formula & space group & functional & remark & result & experiment \\
\hline
Ti6ZnGa & Fm-3m & r2SCAN meta-GGA & - & energy of formation -0.24 eV/atom & - \\
HgBiOBr2 & No. 12 & r2SCAN+rVV10 & - & net moment 0.00 μB/atom & - \\
FeNa5O3 & No. 40 & r2SCAN meta-GGA & - & energy of formation -1.28 eV/atom & - \\
NpIr2Ge2 & C2/m & r2SCAN meta-GGA & - & density 13.14 g/cm³; energy above competing phases 190 meV/atom; cohesive energy 5.82 eV/atom; states at Fermi level 0.67 per eV per atom & - \\
Sc2ZnIn & Fm-3m & r2SCAN meta-GGA & - & shear modulus 38 GPa; Young's modulus 98 GPa & - \\
Mn4Ir4P & P4/nmm & r2SCAN meta-GGA & - & density 13.50 g/cm³; energy above competing phases 75 meV/atom; cohesive energy 5.43 eV/atom; states at Fermi level 0.38 per eV per atom & - \\
Pb4Ba3Te5Se2 & No. 139 & r2SCAN+rVV10 & - & volume 36.1 Å³/atom & - \\
GdSr2NaTe4 & No. 139 & r2SCAN+rVV10 & - & density 5.22 g/cm³; energy above competing phases 41 meV/atom; cohesive energy 4.17 eV/atom & - \\
CuRbTe & No. 194 & DFT (PBE) & - & net moment 0.00 μB/atom & - \\
VCrNaF6 & No. 149 & r2SCAN+U & the magnetic order is undecided & largest atomic moment 2.45 μB; magnetisation 0.61 T; lead of parallel spins over the best other order -0.1 meV per magnetic atom & - \\
BeIr5Sc2B2 & No. 127 & r2SCAN meta-GGA & - & net moment 0.00 μB/atom & - \\
TlSbSe2 & No. 160 & r2SCAN meta-GGA & - & net moment 0.00 μB/atom & - \\
Mo2VTiO6 & No. 146 & r2SCAN+U+rVV10 & - & volume 11.2 Å³/atom & - \\
RbVCl3 & P63/mmc & r2SCAN meta-GGA & - & largest atomic moment 2.38 μB; magnetisation 0.00 T; lead of parallel spins over the best other order -155 meV per magnetic atom & ordered moment = 2.31 μB (for V, neutron diffraction) \\
CdFeTi4 & No. 123 & r2SCAN meta-GGA & - & energy of formation -0.09 eV/atom & - \\
Li3PO4 & No. 121 & r2SCAN0 & - & theoretical band gap 9.29 eV & Li3PO4 (Pnma): optical gap = 8.16 eV (single crystal, 293 K, optical absorption edge at K = 100 cm-1) \\